DFT results

Crystal	Symmetry	System	lab value	Functional	Remark	Result
ordered Ga0.25Al0.75P0.25As0.75	Cm, monoclinic	ε = +1.6% along [010], all other strain components zero	-	PBE	-	electron band mass 0.11 m_e
3C-SiC	F-43m, cubic	under uniaxial strain of -1.2% in the [001] direction	unstrained SiC (F-43m): volume 10.35 Å³/atom (diffraction)	PBEsol	-	atomic volume 10.3 Å^3/atom
fluorite-type Al2Cu	Fm-3m, cubic	under 5 GPa	-	PBEsol	-	electronic DOS in a window of about ±0.2 eV centered on the Fermi energy 0.274 states/eV per atom; average Fermi velocity 11.51 10⁵ m/s
ordered Rb0.5Na0.5HO	Pm, monoclinic	-	-	LDA	doubtful	hole effective mass (harmonic mean over directions) 1.792 m_e
CoPdBr4	-	sheet	-	PBEsol	-	electronic DOS in a window of about ±0.2 eV centered on the Fermi energy 1.410 states/eV per atom; spin polarization near E_F -34.08 %; largest atomic spin magnetic moment 2.346 μB
FeMoPSb	P3m1, trigonal	at the lattice parameters of FeMoPAs	-	PBEsol	-	N(E_F) 0.562 states/eV per atom; average Fermi velocity 2.865 10⁵ m/s
Hf3Ni2Si3	Cmcm, orthorhombic	under biaxial strain of +1.5% in the (001) plane	unstrained Hf3Ni2Si3 (Cmcm): volume 15.35 Å³/atom (diffraction)	LDA	-	atomic volume 14.9 Å^3/atom
SrTiPt2Ga2	Imm2, orthorhombic	under 1 GPa	-	PBEsol	-	calculated band-gap energy 0.00 eV
ordered Zr0.25Hf0.75Si	Pm, monoclinic	biaxially strained by +2.4% in the (001) plane, cell otherwise fixed	-	PBE	-	average distance from each atom to its closest neighbor 2.647 Å; shortest bond length from Zr to its first coordination sphere 2.762 Å; longest Zr–neighbour distance in the first coordination sphere 2.940 Å
AlCo	R-3m	-	-	PBE	-	atomic volume 12.4 Å^3/atom
ordered MoSe1.5Te0.5	P3m1, trigonal	under biaxial strain of +1.2% in the (0001) plane	MoSe1.5Te0.5 (alloy, P63/mmc): optical gap 1.42 eV (1 layer, photoluminescence peak)	LDA	-	calculated band-gap energy 0.50 eV
rock salt PbS	-	under uniaxial strain of -1.5% in the [001] direction	-	PBEsol	-	strain energy per atom 2.822 meV/atom; σ (uniaxial, tension positive) -2.413 GPa
ordered Au2Sn0.5Si0.5Sb2	Amm2, orthorhombic	-	-	MACE-MPA-0 (machine-learned potential)	doubtful: it relaxed to a cell whose proportions differ from the given one's by over 8%	atomic volume 25.3 Å^3/atom
NaAgCl2	P4/mmm	-	-	GW (G0W0 from PBE)	-	calculated band-gap energy 2.92 eV
Ti2TaVO8	Pmm2, orthorhombic	-	-	PBEsol	-	unit-cell edge length a 3.884 Å; lattice constant b 6.114 Å; unit-cell edge length c 8.651 Å; ρ_calc 3.683 g/cm^3; average distance from each atom to its closest neighbor 1.859 Å; shortest bond length from Ti to its first coordination sphere 1.811 Å
MoS2	-	sheet	-	PBEsol	-	E_vac − E_VBM 5.97 eV
Ba2FeTaO6	P4/mmm	+4.5% shear strain between [001] and [110]	-	LDA	-	average distance from each atom to its closest neighbor 2.113 Å; shortest bond length from Ba to its first coordination sphere 2.660 Å; longest Ba–neighbour distance in the first coordination sphere 3.007 Å
NiCu2AuSn2	I4mm, tetragonal	-	-	LAK	-	atomic volume 17.3 Å^3/atom
In3B5N8	P3m1, trigonal	-	-	LDA	doubtful: it includes the strain energy of another functional's geometry	formation enthalpy -0.08 eV atom⁻¹
Lu2Mn2O7	Fd-3m	-	-	r2SCAN+rVV10	-	hole effective mass (harmonic mean over directions) 1.639 m_e; largest atomic spin magnetic moment 2.559 μB
Sr2BiNbO6	P4/mmm, tetragonal	-	-	PBEsol	-	formation enthalpy -2.37 eV atom⁻¹
Hf5C2N3	R-3m	-	-	PET-MAD-S 1.6 (machine-learned potential)	-	formation enthalpy -1.66 eV atom⁻¹
Sb2S3	Pnma, orthorhombic	under uniaxial strain of +1.5% in the [010] direction	unstrained Sb2S3 (Pnma): volume 24.16 Å³/atom (diffraction)	CHGNet 0.3.0+D3(BJ) (machine-learned potential)	-	atomic volume 21.8 Å^3/atom
MgCu2VO4	P-6m2, hexagonal	under biaxial strain of -1% in the (0001) plane	-	PET-OMAD-S (machine-learned potential)	-	atomic volume 11.0 Å^3/atom
Ga2Al3P2As3	Cm	+2.4% biaxial strain in the (001) plane	-	PBE	-	strain energy per atom 9.372 meV/atom; mean in-plane normal stress in the tension-positive convention 2.759 GPa
Co3SeSn2O	R3m, rhombohedral	-	-	RPBE	doubtful: it includes the strain energy of another functional's geometry	formation enthalpy -0.20 eV atom⁻¹
TaNbN2	Imm2	-	-	PBEsol	doubtful: it includes the strain energy of another functional's geometry	formation enthalpy -1.37 eV atom⁻¹
Ag3Zn2	R-3m, rhombohedral	-	-	PBE	-	atomic volume 16.8 Å^3/atom
PbSnS2	R-3m	on the lattice of PbSnSe2	-	r2SCAN	-	calculated lowest direct band-gap energy E_dir 0.487 eV
TiWAl6	C2/m	-1.5% uniaxial strain along [010]	-	r2SCAN	-	atomic volume 15.0 Å^3/atom
CsPdCoF5	Imma	-	-	PBE+U	-	largest atomic spin magnetic moment 2.780 μB
Hf3ZrTi2N6	Pm	+1.5% biaxial strain in the (001) plane	-	PBE	-	longest Ti–neighbour distance in the first coordination sphere 2.291 Å; strain perpendicular to the (001) plane -1.171 %